Calculated properties

BaMnO₃ [P6₃mc] by PBE+U => theoretical band gap 2.19 eV
olivine-type Mg₂GeSe₄, on the r2SCAN structure by an optimally tuned hybrid with spin-orbit coupling => theoretical band gap 2.91 eV; vs lab value: band gap 2.02 eV (orthorhombic, single crystal)
SrMgSnSe₄ [Fdd2], on the r2SCAN+rVV10 structure by GLLB-SC => theoretical band gap 3.43 eV; vs lab value: SrMgSnSe4 (orthorhombic): band gap 1.8 eV
Cs₂AgSbCl₆ double perovskite by PBE+D3 => theoretical band gap 1.30 eV
Rb3Ta2AsS11 [Cc] by HSEsol => theoretical band gap 2.76 eV; vs lab value: optical gap 2.21 eV (powder, electronic absorption spectroscopy)
Ba₆SbB₃S₁₂ [P2₁/c] by rev-vdW-DF2 => theoretical band gap 2.48 eV
demicheleite-(Br) (BiSBr), on the r2SCAN+rVV10 structure by QSGW => theoretical band gap 3.25 eV; vs lab value: optical gap 1.96 eV (optical absorption)
Mg2Pb [Fm-3m] by HSE06+D3 => theoretical band gap 0.26 eV
CuFeS2 [I-42d] by r2SCAN+D3 (remark: D3 may have made this false) => theoretical band gap 0.46 eV; vs lab value: band gap 0.53 eV
Cs₂TlAgBr₆ [Fm-3m] by HSE06+D3 => theoretical band gap 0.00 eV; vs lab value: band gap 0.95 eV
Ba2HgS5 [Pnma], on the r2SCAN+rVV10 structure by HSE06 hybrid DFT => theoretical band gap 2.69 eV
β-UO3 [P21] by r2SCAN+rVV10, corrected for spin-orbit coupling (remark: it relaxed far from the starting structure) => theoretical band gap 1.43 eV; vs lab value: band gap 2.17 eV (experimental value quoted from Idriss)
Na₃MoO₄Cl [P4/nmm], on the r2SCAN structure by HISS => theoretical band gap 6.60 eV
MgNb₂O₆ [Pbcn] by BLYP => theoretical band gap 3.55 eV; vs lab value: optical gap 4.2 eV (single crystal, 15 K, optical absorption edge)
Cs₂MgSn₃Se₈ [P2₁2₁2₁], on the r2SCAN+rVV10 structure by r2SCANh => theoretical band gap 2.21 eV; vs lab value: band gap 1.92 eV (orthorhombic)
monoclinic GeP, on the r2SCAN+rVV10 structure by r2SCANh => theoretical band gap 1.16 eV; vs lab value: band gap 0.9 eV
spinel CdFe₂O₄ [Fd-3m], on the r2SCAN+U structure by HSE06 hybrid DFT => theoretical band gap 3.41 eV; vs lab value: band gap 2.3 eV (n-type)
hexagonal LaBr₃, on the r2SCAN+rVV10 structure by PBE0 => theoretical band gap 5.37 eV; vs lab value: optical gap 5.4 eV (10 K, synchrotron luminescence excitation spectra)
hübnerite (MnWO₄) by r2SCANh => theoretical band gap 2.97 eV
AuTeI [P21/c] by SCAN => theoretical band gap 1.17 eV; vs lab value: optical gap 0.9 eV (approximate value, spectral reflectance)
perovskite RbMnF₃ [Pm-3m] by BLYP => theoretical band gap 2.83 eV
KGaSnSe4 [I222], on the r2SCAN+rVV10 structure by B3LYP => theoretical band gap 2.89 eV; vs lab value: KGaSnSe4 (β, monoclinic): band gap 1.73 eV (composition K0.996Ga1.038Sn0.963Se4)
MnPS3 [C2/m] by optB86b-vdW => theoretical band gap 1.04 eV; vs lab value: band gap 3.0 eV (monoclinic)
bismuthinite (Bi₂S₃) [Pnma], on the r2SCAN+rVV10 structure by HSE06 with spin-orbit coupling => theoretical band gap 1.46 eV; vs lab value: band gap 1.3 eV (298 K)